First-principles data

v2-sregTM gives the Ti-Fe-Pt compound Ti₂Fe₃Pt₃ (space group No. 47) (remark: doubtful) a total magnetic moment per atom of 0.7 μB per atom.

AM05 gives UBiTe (space group P4/nmm) a total magnetic moment per atom of 0.9 μB per atom. In experiments on it, the saturation moment per atom is 0.7333 μB (single crystal, along c, 2 K, VSM magnetisation against field).

DFT-HSE06 predicts that InCrFBrCl (space group No. 47) ((1,1) superlattice) has a total magnetic moment per atom of 0.8 μB per atom.

MS2 predicts that MnIr3 (space group P63/mmc) (remark: not the ground state) has a total magnetic moment per atom of 0.5 μB per atom.